Formula & Symmetry & Case & Method & Remark & Result & experiment \\
\hline
RhPtO4 & Pmmm & +1.2% biaxial strain in the (001) plane & GGA-PBE & - & unit-cell edge length a 3.205 Å; unit-cell edge length b 6.522 Å; unit-cell parameter c 6.413 Å; ρ 8.967 g/cm3; average nearest-neighbour interatomic distance 1.998 Å; minimum first-shell coordination distance d$_{min}$ of Rh 1.977 Å & - \\
hexagonal Mn$_{2}$SbCd & P$\bar{6}$m2 & - & GGA-PBEsol & doubtful: it includes the strain energy of another functional's geometry & formation energy from the elements 0.43 eV per atom & - \\
tetragonal GeO$_{2}$ & - & - & PBEsol+D3(BJ) & - & elastic modulus C$_{33}$ 497.6 GPa; elastic modulus C$_{44}$ 133.1 GPa; ν$_{VRH}$ 0.360; speed of sound (longitudinal, polycrystalline) 7.029 km s⁻¹; polycrystalline transverse sound velocity 3.287 km s⁻¹; θ$_{D}$^el 519.2 K & C33 599.4 GPa (single crystal, ultrasonics), C44 161.5 GPa (single crystal, ultrasonics), Poisson's ratio 0.256 (rutile, 293 K, Hill average of single-crystal elastic constants, ultrasonic pulse), longitudinal speed of sound 8.56 km/s (rutile, 293 K, Hill average of single-crystal elastic constants, ultrasonic pulse), transverse speed of sound 4.9 km/s (rutile, 298 K), Debye temperature 773.3 K (rutile, 293 K, from elastic constants, Hill average of single-crystal elastic constants, ultrasonic pulse) \\
Fe2HfSi2 & Pbcm & -4.5% biaxial strain in the (100) plane, other dimensions held & GGA-PBE & - & calculated band gap E$_{g}$ 0.00 eV & - \\
CaHfCo5Ni5 & Cmm2 & - & GGA-PBE & doubtful: it includes the strain energy of another functional's geometry & formation energy from the elements -0.01 eV per atom & - \\
orthorhombic ZnSiO$_{3}$ & Imm2 & - & GGA-PBEsol & - & distance from Zn to its farthest first-shell neighbor 2.029 Å & - \\
trigonal Mn$_{2}$PCl & P3m1 & spin-restricted & revPBE & doubtful: it includes the strain energy of another functional's geometry & energy relative to the FM-initialized state 748.9 meV per Mn atom & - \\
triclinic V$_{4}$BiAgO$_{12}$ & P$\bar{1}$ & - & WC & - & calculated lowest direct bandgap 1.524 eV & - \\
rhombohedral ordered ZnS$_{0.8}$Se$_{0.2}$ & R3m & - & PBE+D3 & - & hole effective mass (harmonic mean over directions) 0.423 m_e & - \\
rhombohedral Mn$_{2}$RhBa$_{3}$O$_{9}$ & R3m & - & GGA-PBEsol & - & cell volume per atom 12.9 A^3/atom & - \\
K2BaMgP2O8 & P-3m1, trigonal & -1.5% biaxial strain parallel to (0001) & r²SCAN & - & relative change in the (0001) interplanar spacing 0.634 % & - \\
monoclinic IrRuK$_{4}$O$_{6}$ & C2 & - & GGA-PBEsol & doubtful: it includes the strain energy of another functional's geometry & formation energy from the elements -1.18 eV per atom & - \\
hexagonal La$_{2}$BeSb$_{2}$S & P$\bar{6}$m2 & - & GGA-PBE & - & calculated band gap E$_{g}$ 0.22 eV & - \\
cubic Rh$_{2}$Co & Fm$\bar{3}$m & - & GGA-PBEsol & - & formation energy from the elements 0.52 eV per atom & - \\
trigonal AlGaNa$_{2}$O$_{4}$ & P$\bar{3}$m1 & - & GGA-PBEsol & - & lowest zone-center optical phonon frequency (negative if imaginary) -152.0 cm^-1; ε$_{∞}$ (isotropic average) 3.794; long-wavelength refractive index n$_{∞}$ averaged over polarisation directions 1.948 & - \\
monoclinic W$_{3}$Ta$_{2}$ZrC$_{6}$ & Cm & [010] axis strained uniaxially by +1.6% & PET-OMat-S (machine-learned potential) & - & strain energy 3.583 meV atom⁻¹; uniaxial normal stress (compression negative) 6.260 GPa & - \\
graphite (C) & P6$_{3}$/mmc & - & rev-vdW-DF2 & - & lowest zone-center optical phonon frequency (negative if imaginary) 46.48 cm^-1 & - \\
cubic TaZrF$_{6}$ & Fm$\bar{3}$m & - & LDA & - & density of states N(E) averaged over approximately E$_{F}$ ± 0.2 eV 0.705 states/eV per atom; elastic modulus C$_{11}$ 307.9 GPa; elastic modulus C$_{12}$ 19.50 GPa; elastic modulus C$_{44}$ -8.66 GPa & - \\
orthorhombic AlB$_{2}$P$_{3}$ & Fmm2 & - & PET-MAD-S 1.6 (machine-learned potential) & doubtful: it includes the strain energy of another functional's geometry & formation energy from the elements 0.05 eV per atom & - \\
tetragonal NiCo$_{3}$Si$_{8}$ & I4/mmm & biaxially strained by +0.75% in the (001) plane & GGA-PBEsol & - & cell volume per atom 12.7 A^3/atom & - \\
orthorhombic Cu$_{4}$CaLi & Cmmm & biaxially strained by +1% in the (100) plane & GGA-PBEsol & - & calculated band gap E$_{g}$ 0.00 eV & - \\
orthorhombic NbTi$_{2}$Hf$_{3}$N$_{6}$ & Amm2 & [100] axis strained uniaxially by +4.5% & optB88-vdW & - & density of states N(E) averaged over approximately E$_{F}$ ± 0.4 eV 0.413 states/eV per atom; strain energy 32.57 meV atom⁻¹; uniaxial normal stress (compression negative) 19.66 GPa & - \\
tetragonal VTaS$_{5}$ & I4mm & - & GGA-PBEsol & - & cell volume per atom 31.0 A^3/atom & - \\
orthorhombic Cd$_{3}$Au$_{2}$Ni$_{3}$ & Pmmm & biaxially strained by +0.8% in the (001) plane & PET-OMAD-S (machine-learned potential) & - & cell volume per atom 15.2 A^3/atom & - \\